First-principles data

GLLB-SC predicts that spinel cadmium indium oxide (Fd-3m) has a calculated direct gap E<sub>g</sub>,dir of 2.841 eV.

HSE06+D3(BJ) gives AsTe<sub>2</sub> (C2/m) (-3% uniaxial deformation along [100]) (remark: doubtful: the k-points may have missed a band edge, or a crossing of bands) a calculated direct gap E<sub>g</sub>,dir of 0.765 eV.

SCAN+rVV10 gives BaBi<sub>2</sub>O<sub>7</sub>Sc<sub>2</sub> (R32) a calculated direct gap E<sub>g</sub>,dir of 4.072 eV.

HSE06 predicts that BaScAgSe3 (P21/m) (-0.8% biaxial strain in the (001) plane) has a calculated direct gap E<sub>g</sub>,dir of 1.572 eV.

DD-RSH-CAM gives magnesium dicarbide (MgC<sub>2</sub>) (P4<sub>2</sub>/mnm) (+0.8% biaxial strain parallel to (001)) a calculated direct gap E<sub>g</sub>,dir of 4.901 eV and a median photon energy of the optical transitions of 8.949 eV.

HSE06 gives As<sub>2</sub>O<sub>2</sub>Se<sub>3</sub>Sr<sub>2</sub> (C2/m) (lattice fixed to that of Sr<sub>2</sub>Sb<sub>2</sub>O<sub>2</sub>Se<sub>3</sub>) a calculated direct gap E<sub>g</sub>,dir of 1.601 eV.

HSE06 predicts that BiO<sub>2</sub>Sr<sub>2</sub>Te<sub>3</sub>Y (Cm) (+1.2% biaxial strain parallel to (001)) has a calculated direct gap E<sub>g</sub>,dir of 2.646 eV, a strain energy of 1.492 meV/atom and an average in-plane stress (σ<sub>xx</sub> + σ<sub>yy</sub>)/2 (tensile > 0) of 0.772 GPa.

B3PW91 predicts that Ba<sub>3</sub>Nb<sub>2</sub>O<sub>9</sub>Sr (P-3m1) has a calculated direct gap E<sub>g</sub>,dir of 4.809 eV.

HSE06 predicts that C3H12AlN (R3m) has a calculated direct gap E<sub>g</sub>,dir of 6.815 eV.

HSE06+D3(BJ) gives C<sub>6</sub>F<sub>8</sub>O<sub>4</sub> (P-1) (at 3 GPa) a calculated direct gap E<sub>g</sub>,dir of 4.594 eV.

r2SCAN+D4 predicts that BiNaRb<sub>2</sub> (P6<sub>3</sub>/mmc) (lattice fixed to that of K<sub>2</sub>NaBi) has a calculated direct gap E<sub>g</sub>,dir of 0.497 eV.

r2SCANh predicts that LiH<sub>4</sub>PCO<sub>3</sub> (P2<sub>1</sub>/c) (under uniaxial strain of +2.4% in the [010] direction, other dimensions fixed) has a calculated direct gap E<sub>g</sub>,dir of 7.471 eV.

HSE06 predicts that CaO<sub>8</sub>Rb<sub>2</sub>Se<sub>2</sub> (R-3m) (lattice fixed to that of Rb<sub>2</sub>PbSe<sub>2</sub>O<sub>8</sub>) has a calculated direct gap E<sub>g</sub>,dir of 5.873 eV, an isotropic shear modulus μ (Hill approximation) of 14.22 GPa, an isotropic Young's modulus in the Voigt–Reuss–Hill (VRH) scheme of 36.47 GPa, a C11 of 55.11 GPa, a C12 of 27.38 GPa and a C13 of 11.54 GPa.

HSE06 gives α-Al<sub>4</sub>C<sub>4</sub>Si (biaxially strained by -3% in the (0001) plane, cell otherwise fixed) a calculated direct gap E<sub>g</sub>,dir of 2.716 eV, a hole effective mass (harmonic mean over directions) of 0.990 mₑ, a strain energy of 34.66 meV/atom and an average in-plane stress (σ<sub>xx</sub> + σ<sub>yy</sub>)/2 (tensile > 0) of -17.70 GPa. Measurements on unstrained Al4C4Si (hexagonal wurtzite-type Al4C4Si, P63mc) find a smallest direct gap of 3.2 eV (phase modulated spectroscopic ellipsometry).

PBEsol+D3(BJ) gives Cd<sub>4</sub>PbS<sub>5</sub> (Imm2) a calculated direct gap E<sub>g</sub>,dir of 1.655 eV.

HSE06 predicts that HgAlSbS (R3m) has a calculated direct gap E<sub>g</sub>,dir of 0.427 eV.

ωB97X gives C<sub>12</sub>H<sub>4</sub>I<sub>4</sub>Se<sub>2</sub>S<sub>4</sub> (P-1) a calculated direct gap E<sub>g</sub>,dir of 3.523 eV.

r2SCAN+D3(BJ) predicts that InSb<sub>5</sub>Te<sub>9</sub> (P3m1) (remark: doubtful: the gap is so narrow that the bands may be crossed or inverted) has a calculated direct gap E<sub>g</sub>,dir of 0.385 eV.

r2SCAN+D3(BJ)-ATM predicts that C<sub>22</sub>H<sub>14</sub>N<sub>2</sub> (P2<sub>1</sub>/c) (at 4.5 GPa) has a calculated direct gap E<sub>g</sub>,dir of 2.079 eV.

HSE06+D3(BJ) gives C<sub>4</sub>F<sub>6</sub>I<sub>2</sub>Te (C2/c) a calculated direct gap E<sub>g</sub>,dir of 3.071 eV.

GLLB-SC predicts that InGaP2 (P3m1) has a calculated direct gap E<sub>g</sub>,dir of 1.157 eV. As measured, InGaP2 (alloy, F-43m) has a band gap of 1.9 eV (295 K).

EV93 predicts that C<sub>4</sub>H<sub>9</sub>N<sub>7</sub> (P2<sub>1</sub>/m) (at 4 GPa) has a calculated direct gap E<sub>g</sub>,dir of 4.886 eV.

DD-r2SCANH gives C<sub>6</sub>Cl<sub>2</sub>F<sub>4</sub> (P2<sub>1</sub>/c) a calculated direct gap E<sub>g</sub>,dir of 7.169 eV.

GLLB-SC gives Zn5HgSe3Te3 (P3m1) (at 1.5 GPa) a calculated direct gap E<sub>g</sub>,dir of 0.857 eV.

HSE06 predicts that Bi2GeO5 (Cmc21) (-2.4% uniaxial strain along [010]) has a calculated direct gap E<sub>g</sub>,dir of 3.962 eV. In experiments on Bi2GeO5 (orthorhombic, Cmc21), the optical gap is 3.35 eV (powder, nanostructure, from absorption edge near 370 nm, nanosheet microflowers, UV-vis diffuse reflectance).

HSE06 gives Ti2MoS2Se4 (P3m1) (on the lattice of Nb2MoS2Se4) a calculated direct gap E<sub>g</sub>,dir of 1.271 eV.

PBEsol+D3 gives C<sub>10</sub>H<sub>4</sub>As<sub>2</sub>S<sub>2</sub> (P2<sub>1</sub>/c) a calculated direct gap E<sub>g</sub>,dir of 1.528 eV.

rev-vdW-DF2 predicts that arsenic(II) sulfide (AsS) (C2/c) (at 1.5 GPa) has a calculated direct gap E<sub>g</sub>,dir of 1.254 eV.

HSE06 predicts that 87R-carborundum (R3m) (biaxially strained by +2.4% in the (11-20) plane, cell otherwise fixed) has a calculated direct gap E<sub>g</sub>,dir of 3.989 eV, a strain energy of 21.59 meV/atom and an average in-plane stress (σ<sub>xx</sub> + σ<sub>yy</sub>)/2 (tensile > 0) of 13.38 GPa. In the lab, unstrained SiC (3C, F-43m) shows a smallest direct gap of 5.8 eV (X5v-X1c critical point transition, assigned with band calculation, reflectivity).

PBEsol predicts that tristrontium diarsenide (Sr<sub>3</sub>As<sub>2</sub>) (P-3m1) has a calculated direct gap E<sub>g</sub>,dir of 0.738 eV.

LC-ωPBE predicts that BeCd3Te4 (I-42m) (+3.38% shear strain between [100] and [001]) has a calculated direct gap E<sub>g</sub>,dir of 6.294 eV.

r2SCANh gives CF<sub>2</sub>OS (P2<sub>1</sub>/c) a calculated direct gap E<sub>g</sub>,dir of 4.708 eV.